First-principles data

Compound	Symmetry	Functional	Volume per atom [Å^3/atom]	measured
Tl$_2$Np$_3$SnS$_8$	R3m, No. 160	r²SCAN+rVV10	30	-
Sr$_2$CuZn$_5$	Cmcm, No. 63	r2SCAN	21	-
NdTl3	Pm-3m	r2SCAN	28	volume = 26.57 Å³/atom (diffraction)
ZnTiMo(PO$_4$)$_3$	R3c, No. 161	r²SCAN+U	13	-
Ca$_2$ZnSb$_2$	P2$_1$/c, No. 14	r²SCAN+rVV10	28	-
KCoB$_4$O$_6$F$_3$	P2$_1$/c, No. 14	r²SCAN+U	10	volume = 10.04 Å³/atom (100 K, diffraction)
Tl2InBr3	R-3c	r²SCAN+rVV10	35	-
GdFeCl	P$\bar{3}$m1, No. 164	r²SCAN+rVV10	22	-
Mo$_2$(PO$_4$)(P$_2$O$_7$)	C2, No. 5	r²SCAN+U	14	-
Np$_2$BrCl$_8$	C2/m, No. 12	r²SCAN+rVV10	32	-
Na$_2$HfReO$_6$	I4/m, No. 87	r2SCAN	12	-
CoOs(NH$_3$)$_6$(SCN)$_6$	P$\bar{1}$, No. 2	r²SCAN+rVV10	11	-
CaBiO$_2$Br	P2$_1$/m, No. 11	r2SCAN	21	-
Ba$_2$Pd$_5$Ag$_5$	Pmmm, No. 47	r2SCAN	21	-
K3LiPa3Se8	R-3m	r²SCAN+rVV10	31	-
Pr6Si4S17	P-1	r2SCAN	24	-